Simulation summary

When monoclinic In5AlP6 (space group Cm, no. 8) (+3% strain along [001], no Poisson relaxation) is calculated with DFT-r2SCAN, the average distance from each atom to its closest neighbor is 2.514 Å, the minimum first-shell distance around Al is 2.399 Å and the longest Al–neighbour distance in the first coordination sphere is 2.453 Å.

When Cu5ZnO6 (space group Amm2) is calculated with MACE-MPA-0 (machine-learned potential), the G_Hill is 34.49 GPa, the Hill Young's modulus EH is 92.30 GPa, the Poisson's ratio (Voigt–Reuss–Hill average) is 0.338, the longitudinal wave velocity of the polycrystalline aggregate is 4.886 km/s, the transverse sound velocity vt of the polycrystalline aggregate is 2.417 km/s and the ΘD (elastic) is 360.7 K.

When tetragonal PtCdSb3 (space group I4mm, no. 107) is calculated with rVV10, the average volume per atom is 26.0 A^3/atom.

When SiGe11 (space group P3m1) is calculated with PET-OMAD-S (machine-learned potential), the ΔEf is 0.01 eV atom⁻¹.

When rhombohedral ordered In0.5Al0.5Te (space group R-3m, no. 166) is calculated with DFT-PBE, the average volume per atom is 29.2 A^3/atom.

When tetragonal Ba4Hf3ZrO10S2 (space group P4mm, no. 99) (-1% biaxial strain parallel to (001)) is calculated with DFT-PBE (remark: doubtful), the elastic strain energy is 3.558 meV per atom.

When hexagonal RuPt (space group P-6m2, no. 187) (at 8 GPa) is calculated with DFT-PBEsol, the electronic DOS in a window of about ±0.2 eV centered on the Fermi energy is 1.299 states/eV per atom and the average band velocity magnitude at EF is 3.798 10⁵ m/s.

When trigonal HfW2CN2 (space group P3m1, no. 156) is calculated with DFT-r2SCAN (remark: doubtful), the longest Hf–neighbour distance in the first coordination sphere is 2.239 Å.

We ran DFT-PBE on MoO2 (space group I41md) and found that its electronic DOS in a window of about ±0.4 eV centered on the Fermi energy is 0.283 states/eV per atom.

We ran GLLB-SC on wurtzite cadmium monosulfide (+2% strain along [11-20], no Poisson relaxation) and found that its calculated lowest direct bandgap is 2.386 eV. In the lab, unstrained CdS (hexagonal, P63mc) shows a band gap of 2.42 eV.

We ran PBE+U on rhombohedral Mn3Co3B4O12 (space group R3, no. 146) and found that its cell parameter a is 8.366 Å and its lattice parameter c is 12.57 Å.

We ran DFT-PBE on Au2Bi (space group Fd-3m) and found that its cell parameter a is 8.085 Å, its density is 15.15 g/cc and its average distance from each atom to its closest neighbor is 3.023 Å. When it is measured, a = 7.958 Å and the density is 15.892 g/cm³ (maldonite, cubic, 298 K).